Compound	Space group	Case	Functional	Result	experiment
FeOsBaO$_6$	P-31m, #162	-	DFT (r2SCAN)	ρ 6.126 g/cm3; unit-cell edge length a 5.160 angstrom; unit-cell edge length c 11.27 angstrom	-
Al$_4$PtIr$_3$	P2/m, #10	-	DFT (r2SCAN)	ρ 13.05 g/cm3; mean NN distance 2.579 angstrom; unit-cell edge length a 4.308 angstrom; lattice parameter b 2.926 angstrom; unit-cell edge length c 9.045 angstrom; lattice angle β of the conventional cell 100.9 °	-
GaCo$_3$Hf$_2$	R-3m, #166	-	DFT (r2SCAN)	ρ 12.12 g/cm3; mean NN distance 2.525 angstrom; unit-cell edge length a 4.995 angstrom; unit-cell edge length c 11.48 angstrom; average Hf-site bond length (16 nearest neighbors) 2.901 angstrom	-
TaVN	P4/nmm	-	DFT (r2SCAN)	ρ 11.75 g/cm3; mean NN distance 2.138 angstrom; unit-cell edge length a 3.052 angstrom; unit-cell edge length c 7.461 angstrom; mean distance between the V site and its first-shell neighbors 2.115 angstrom	-
CuSn2Zn3O6	P4mm	-	r2SCAN+D3(BJ)	ρ 5.495 g/cm3; mean NN distance 2.018 angstrom; unit-cell edge length a 3.869 angstrom; unit-cell edge length c 11.97 angstrom; average Cu-site bond length (4 nearest neighbors) 1.963 angstrom	-
Sn3Hf3C4Ge2	Pmm2	-	DFT (r2SCAN)	ρ 7.731 g/cm3; mean NN distance 2.276 angstrom; unit-cell edge length a 3.658 angstrom; lattice parameter b 3.806 angstrom; unit-cell edge length c 16.74 angstrom; mean distance between the Hf site and its first-shell neighbors 2.179 angstrom	-
B2 IrAl	Pm-3m	-0.75% uniaxial strain along [001]	DFT (r2SCAN)	ρ 13.61 g/cm3; mean NN distance 2.590 angstrom; shortest Ir–X distance (X in the first shell) 2.590 angstrom; longest center-to-vertex distance in the Ir coordination polyhedron 2.590 angstrom; mean lateral strain ε$_{lat}$ 0.217 %	unstrained IrAl (Pm-3m): density = 13.709 g/cm³ (X-ray)
Pd$_2$LaCaAs$_2$	P-3m1, #164	-	DFT (PBEsol)	ρ 7.055 g/cm3; mean NN distance 2.699 angstrom; unit-cell edge length a 4.279 angstrom; unit-cell edge length c 8.042 angstrom; average Ca-site bond length (12 nearest neighbors) 3.168 angstrom	-
Zr$_2$BiKO$_6$	R3, #146	-	hybrid DFT (HSE06)	ρ 6.089 g/cm3; mean NN distance 2.136 angstrom; unit-cell edge length a 5.831 angstrom; unit-cell edge length c 14.63 angstrom; mean distance between the Zr site and its first-shell neighbors 2.073 angstrom	-
Sn$_3$S$_2$Se$_2$Te$_2$	P3m1, #156	-	r2SCAN+D3(BJ)	ρ 5.663 g/cm3; mean NN distance 2.722 angstrom; unit-cell edge length a 3.855 angstrom; unit-cell edge length c 18.98 angstrom; average Sn-site bond length (6 nearest neighbors) 2.751 angstrom	-
TaKO$_3$	R-3, #148	-	hybrid DFT (HSE06)	ρ 5.788 g/cm3; mean NN distance 2.080 angstrom; unit-cell edge length a 5.440 angstrom; unit-cell edge length c 18.00 angstrom; minimum Ta–neighbor distance d$_{min}$ 1.937 angstrom	TaKO3 (cubic, Pm-3m): density = 7.015 g/cm³ (single crystal)
Mg$_3$AuRh$_4$	I4/mmm, #139	-	DFT (r2SCAN)	ρ 9.492 g/cm3; mean NN distance 2.670 angstrom; unit-cell edge length a 6.200 angstrom; unit-cell edge length c 12.41 angstrom	-
TiSnO$_3$	I4/m, #87	-	DFT (r2SCAN)	ρ 4.953 g/cm3; mean NN distance 1.897 angstrom; unit-cell edge length a 12.39 angstrom; unit-cell edge length c 3.750 angstrom; average Sn-site bond length (5 nearest neighbors) 2.408 angstrom	-
Ag$_4$Au$_4$Ge	I4/mmm, #139	-	DFT (r2SCAN)	ρ 13.67 g/cm3; mean NN distance 2.876 angstrom; unit-cell edge length a 8.885 angstrom; unit-cell edge length c 3.976 angstrom; average Ge-site bond length (12 nearest neighbors) 2.916 angstrom	-
Pb$_3$GeO$_5$	P-43m, #215	-	hybrid DFT (HSE06)	ρ 8.372 g/cm3; mean NN distance 2.126 angstrom; unit-cell edge length a 5.355 angstrom; average Pb-site bond length (6 nearest neighbors) 2.602 angstrom	-
W	I4/mmm, #139	-	DFT (PBEsol)	ρ 19.06 g/cm3; mean NN distance 2.666 angstrom; unit-cell edge length a 2.666 angstrom; unit-cell edge length c 4.507 angstrom; average W-site bond length (12 nearest neighbors) 2.847 angstrom	W (bcc, Im-3m): density = 19.3 g/cm³ (wire)
InCuAu$_2$	I-4m2, #119	-	DFT (r2SCAN)	ρ 14.04 g/cm3; mean NN distance 2.836 angstrom; unit-cell edge length a 4.010 angstrom; unit-cell edge length c 8.417 angstrom; minimum Au–neighbor distance d$_{min}$ 2.836 angstrom	-
Heusler Co$_2$FeGe	-	-2% equibiaxial strain in (110)	DFT (r2SCAN)	ρ 9.058 g/cm3; mean NN distance 2.419 angstrom; shortest Fe–X distance (X in the first shell) 2.420 angstrom; longest center-to-vertex distance in the Fe coordination polyhedron 2.476 angstrom; strain component in the direction normal to (110) 1.443 %	-
MgPbSSe	Cm, #8	-	DFT (PBEsol)	ρ 6.186 g/cm3; mean NN distance 2.725 angstrom; unit-cell edge length a 13.21 angstrom; lattice parameter b 4.000 angstrom; unit-cell edge length c 7.096 angstrom; lattice angle β of the conventional cell 101.1 °	-
Ta4MgC2As	P-6m2	-	DFT (r2SCAN)	ρ 11.72 g/cm3; mean NN distance 2.357 angstrom; unit-cell edge length a 3.230 angstrom; unit-cell edge length c 13.29 angstrom; average Mg-site bond length (12 nearest neighbors) 3.164 angstrom	-
Ni$_3$Ir$_3$W$_2$	P-6m2, #187	-	DFT (PBEsol)	ρ 17.70 g/cm3; mean NN distance 2.610 angstrom; unit-cell edge length a 5.360 angstrom; unit-cell edge length c 4.224 angstrom; average Ni-site bond length (12 nearest neighbors) 2.646 angstrom	-
TaIr$_2$	Pnma, #62	-	DFT (r2SCAN)	ρ 20.47 g/cm3; mean NN distance 2.702 angstrom; unit-cell edge length a 5.563 angstrom; lattice parameter b 3.941 angstrom; unit-cell edge length c 8.367 angstrom; average Ta-site bond length (12 nearest neighbors) 2.803 angstrom	-
NiIrPt$_2$Si$_4$	Pm, #6	-	DFT (r2SCAN)	ρ 11.09 g/cm3; mean NN distance 2.368 angstrom; unit-cell edge length a 5.411 angstrom; lattice parameter b 3.510 angstrom; unit-cell edge length c 5.941 angstrom; lattice angle β of the conventional cell 90.46 °	-
KSbSe2	P4/mbm	-	DFT (r2SCAN)	ρ 4.486 g/cm3; mean NN distance 2.925 angstrom; unit-cell edge length a 7.870 angstrom; unit-cell edge length c 3.811 angstrom; average Sb-site bond length (4 nearest neighbors) 2.744 angstrom	-
Pt$_6$TaTi$_5$	Cmmm, #65	-	DFT (r2SCAN)	ρ 14.25 g/cm3; mean NN distance 2.779 angstrom; unit-cell edge length a 3.966 angstrom; lattice parameter b 11.91 angstrom; unit-cell edge length c 7.847 angstrom; mean distance between the Pt site and its first-shell neighbors 2.867 angstrom	-
PdRb$_2$H$_6$	Fm-3m, #225	+0.5% equibiaxial strain in (001)	hybrid DFT (HSE06)	ρ 2.962 g/cm3; mean NN distance 1.948 angstrom; shortest Pd–X distance (X in the first shell) 1.624 angstrom; longest center-to-vertex distance in the Pd coordination polyhedron 1.625 angstrom; strain component in the direction normal to (001) -0.384 %	-
Hf$_2$Ta$_5$	I4/mmm, #139	-	DFT (r2SCAN)	ρ 15.53 g/cm3; mean NN distance 2.876 angstrom; unit-cell edge length a 3.338 angstrom; unit-cell edge length c 24.22 angstrom; average Hf-site bond length (8 nearest neighbors) 3.064 angstrom	-
In$_8$RhLa$_2$	P4/mmm, #123	-	DFT (r2SCAN)	ρ 7.762 g/cm3; mean NN distance 3.081 angstrom; unit-cell edge length a 4.726 angstrom; unit-cell edge length c 12.45 angstrom; average Rh-site bond length (8 nearest neighbors) 2.780 angstrom	a = 4.691, c = 12.3 Å (powder X-ray diffraction of In-flux-grown crystals)
Cu$_3$Ni$_3$Mn	I4mm, #107	-	DFT (PBEsol)	ρ 9.066 g/cm3; mean NN distance 2.465 angstrom; unit-cell edge length a 2.494 angstrom; unit-cell edge length c 24.84 angstrom; average Mn-site bond length (12 nearest neighbors) 2.542 angstrom	-
Cr$_2$U	Imma, #74	-	DFT (PBEsol)	ρ 13.17 g/cm3; mean NN distance 2.506 angstrom; unit-cell edge length a 4.513 angstrom; lattice parameter b 5.373 angstrom; unit-cell edge length c 7.111 angstrom; mean distance between the Cr site and its first-shell neighbors 2.636 angstrom	-
Fe5Pd	P-3m1	-	DFT (PBEsol)	ρ 8.827 g/cm3; mean NN distance 2.500 angstrom; unit-cell edge length a 2.623 angstrom; unit-cell edge length c 12.18 angstrom; average Fe-site bond length (12 nearest neighbors) 2.567 angstrom	-
VNi$_2$CuS$_4$	P-42m, #111	-	DFT (r2SCAN)	ρ 4.050 g/cm3; mean NN distance 2.222 angstrom; unit-cell edge length a 5.260 angstrom; unit-cell edge length c 5.336 angstrom; average Cu-site bond length (4 nearest neighbors) 2.307 angstrom	-